DFT results

crystal	space group	system	method	remark	result	measured
MgTi3O6(11-20) surface	R-3, no. 148	thickness t = 5.2 Å	hybrid DFT (HSE06)	-	average nearest-neighbor distance ⟨d_NN⟩ 1.876 Å; z_max − z_min of the slab's atomic positions 4.239 Å; min. internuclear distance 1.710 Å	-
VIr2Zn(110) surface	P4/mmm, no. 123	thickness t = 9.9 Å	r2SCAN+SOC	-	work function φ 5.04 eV	-
NaAcFeH6	P3m1	-	hybrid DFT (HSE06)	-	calculated maximum bandgap in the neighbourhood of the Fermi energy 2.939 eV; calculated electronic gap between occupied and empty levels 2.939 eV	-
AuAg2	I4/mmm, no. 139	V_Au^0 defect, supercell size: 27 atoms	DFT (PBEsol)	-	DOS within ~0.4 eV of E_F 0.251 states/eV per atom	-
Hf3TiBi2P2	P3m1, no. 156	O_P defect (next to 3 Hf and 3 Ti), doped with 25% oxygen	r2SCAN+SOC	-	DOS within ~0.4 eV of E_F 0.440 states/eV per atom	-
Pd5Ag(010) surface	Cmmm, no. 65	thickness t = 11.7 Å	hybrid DFT (HSE06)	doubtful: it includes the strain energy of another functional's geometry	E_surf 1.48 J/m²	-
Cd2SnSiP4	I-4	-	SevenNet-l3i5 (machine-learned potential)	-	elastic stiffness constant C44 30.41 GPa; VRH Poisson's ratio 0.318; longitudinal acoustic velocity (polycrystalline average) 4.555 km s⁻¹; v_t (polycrystal) 2.353 km s⁻¹; Debye temperature derived from elastic moduli 272.1 K	-
cubic Laves phase NbCr2	-	Fe_Cr defect, 1 of 16 replaced	rMS-RPBEl	-	substitution energy -0.02 eV	-
YCo2B2C	I4/mmm, no. 139	-	DFT (PBEsol)	-	V/N 10.4 Å³ per atom	-
LaTaN2O(110) surface	Pmc21, no. 26	thickness t = 9.9 Å	DFT (r2SCAN)	-	ionization potential (IP) 5.66 eV	-
monoclinic La2MnNiO6(010) surface	-	thickness t = 10.8 Å	PBEsol+U	-	electron affinity χ 4.48 eV	-
VSe2	P63/mmc, no. 194	ultrathin sheet, 4 monolayers	rVV10	doubtful	work function φ 5.45 eV	VSe2 (P-3m1): work function = 5 eV (film, 1 layer, 300 K, synchrotron photoemission)